Crystal; Symmetry; System; Theory; Remark; Result; experimental value
wurtzite CdSe; P63mc; -; B3PW91; -; theoretical energy band gap 1.66 eV; band gap = 1.75 eV (wurtzite, 300 K)
tetragonal sodium gallium oxide (NaGaO2); I-42d; -; DFT-HSE06; -; mean atomic volume 13.1 Å3/atom; NaGaO2 (Pna21): volume = 13.12 Å³/atom (diffraction)
monoclinic barium magnesium oxide (BaMg4O5); C2/m; -; PET-OMAD-S (machine-learned potential); -; "VRH shear modulus G 71.11 GPa; Young's modulus (Voigt–Reuss–Hill average) 171.7 GPa; VRH Poisson's ratio 0.207; longitudinal sound speed in the polycrystalline material 6.709 km s⁻¹; polycrystalline transverse sound velocity 4.078 km s⁻¹; Θ_D (elastic) 582.4 K"; -
trigonal PtHf2S5Se; P3m1; uniaxial [1-100] strain of +2%; HSE06+D3(BJ); without LO-TO splitting; ω_max(Γ) 355 cm^-1; -
Cs2Mg2Si2O7; P-31m; -; GW (G₀W₀@r²SCAN); -; theoretical energy band gap 7.19 eV; -
orthorhombic palladium silver oxide (PdAgO2); Pmmm; -; DFT-r2SCAN; -; "a-axis lattice constant 2.999 Å; unit-cell edge length b 3.352 Å; c 5.423 Å; ρ_calc 7.503 g cm⁻³; average distance from each atom to its closest neighbor 2.048 Å; mean interatomic distance between silver and its 4 nearest neighbouring atoms 2.169 Å"; -
rhombohedral calcium tin oxide (CaSnO3); R3c; -; DFT-HSE06; -; lowest zone-centre optic mode frequency (negative when imaginary) 170.0 cm^-1; -
Cd3ZnSeTe3; R3m; -1.5% biaxial strain in the (10-10) plane; DFT-PBEsol; -; "strain energy 3.119 meV/atom; mean biaxial stress (tension positive) -1.081 GPa"; -
trigonal potassium sodium tantalum oxide (K2NaTa3O9); P-3m1; -; DFT (LDA); -; mean atomic volume 12.3 Å3/atom; -
ScTiPt2; Pmma; -; rMS-RPBEl; -; electronic density of states near the Fermi level (within about 0.2 eV) 0.710 states/eV per atom; -
scheelite-type MoCaO4; -; (110) in-plane biaxial strain of +0.5%; DFT-r2SCAN; without LO-TO splitting; ω_max(Γ) 894 cm^-1; unstrained MoCaO4 (I41/a): highest zone-centre phonon = 877 cm⁻¹ (Raman spectroscopy)
monoclinic hafnium telluride (Hf5Te); C2/m; -; SOGGA; -; ΔH_f -0.18 eV per atom; -
rhombohedral ordered Hg0.25Cd0.75S0.75Te0.25; R3m; -; DFT-HSE06; -; theoretical energy band gap 0.22 eV; -
MgHfN2; I41/amd; -; PET-MAD-S 1.6 (machine-learned potential); -; mean atomic volume 11.1 Å3/atom; -
Ta3Mo3Sb2; R32; -; DFT-PBEsol; -; ΔH_f -0.11 eV per atom; -
Cu2GaAl; C2/m; -; DFT-r2SCAN; -; mean atomic volume 13.4 Å3/atom; -
triclinic GaBrI2; P-1; at a pressure of 2 GPa; HSE06+D3; -; "longest Br bond length in the first coordination shell 2.284 Å; relative change in volume ΔV/V_0 -19.52 %"; -
trigonal Zn5MgS4Se2; P3m1; (0001) in-plane biaxial strain of +2%; DFT-HSE06; -; theoretical lowest direct band-gap energy E_dir 2.734 eV; -
Zn5Se2S2Te; Imm2; -; DFT (LDA); -; theoretical energy band gap 0.90 eV; -
cubic Sr-Mg-La compound SrMgLa2; Fm-3m; -; DFT-r2SCAN; -; ΔH_f 0.09 eV per atom; -
tetragonal ordered MnCd0.5Zn0.5O2; I-42m; -; DFT-r2SCAN; not the ground state; bulk elastic modulus 126 GPa; -
monoclinic ordered K0.5Rb1.5PdO2; Cm; -; SevenNet-l3i5+D3(BJ) (machine-learned potential); -; bulk elastic modulus 54 GPa; -
trigonal Ga2Al2P3Bi; P3m1; -; DFT-r2SCAN; -; lowest zone-centre optic mode frequency (negative when imaginary) 39.22 cm^-1; -
orthorhombic ordered LaPdZn0.5Hg0.5Ga2; C222; -; HISS+SOC; -; theoretical energy band gap 0.00 eV; -
trigonal Mn-Co-Pt compound Mn9Co2Pt; P-3m1; -; AM05; -; electronic density of states near the Fermi level (within about 0.4 eV) 1.384 states/eV per atom; -
orthorhombic ordered Cs0.2Rb0.8I0.2Cl0.8; Imm2; -; DFT-r2SCAN; -; mean atomic volume 40.5 Å3/atom; -
tetragonal Hf-Pd compound Hf5Pd; P4/mmm; -; DFT-PBEsol; -; ΔH_f -0.22 eV per atom; -
β-Zn2P2O7; C2/m; -; DFT-PBEsol; -; lowest zone-centre optic mode frequency (negative when imaginary) 73.51 cm^-1; -
AgBiOSe; P4/nmm; +3% biaxial strain in the (110) plane; DFT-r2SCAN; -; lowest zone-centre optic mode frequency (negative when imaginary) -39.65 cm^-1; -
1T-MoTe2; -; -; rVV10; -; mean atomic volume 26.6 Å3/atom; MoTe2 (P63/mmc): volume = 24.96 Å³/atom (diffraction)
monoclinic ordered CdSnAs0.5PSb0.5; C2; -; DFT-HSE06; -; CBM effective mass 0.04 mₑ; -
LaY2LuO6; P3m1; -1% biaxial strain in the (0001) plane; vdW-DF2; doubtful: the cell isn't fully relaxed; theoretical lowest direct band-gap energy E_dir 4.048 eV; -